DFT results

We ran HSE06 on TiBe2La2O7 (space group P-421m) and found that its theoretical band gap is 5.6 eV.

When WCu2S4 (space group P-42c) is calculated with r2SCAN+rVV10, the theoretical band gap is 1.4 eV. Experiment gives WCu2S4 (I-42m) an optical gap of 2.1 eV (roughly, at an unstated temperature, by diffuse reflectance, on a powder).

When W3Y2O12 (space group P21/c) is calculated with HSE06, the theoretical band gap is 5.2 eV.

We ran r2SCAN+rVV10 on PrKS2 (space group R-3m) (remark: 4f levels left out) and found that its theoretical band gap is 2.5 eV.

We ran DD-r2SCANH on Al2PON3 (space group P21/m) and found that its theoretical band gap is 5.3 eV.

We ran HSE06 on AlGeAs (space group P3m1) and found that its theoretical band gap is 1.4 eV.

We ran HSE06 on ZnSb2O4 (space group P21/c) and found that its theoretical band gap is 3.2 eV.

We ran HSE06 on InZnAgF6 (space group R3) and found that its theoretical band gap is 4.1 eV.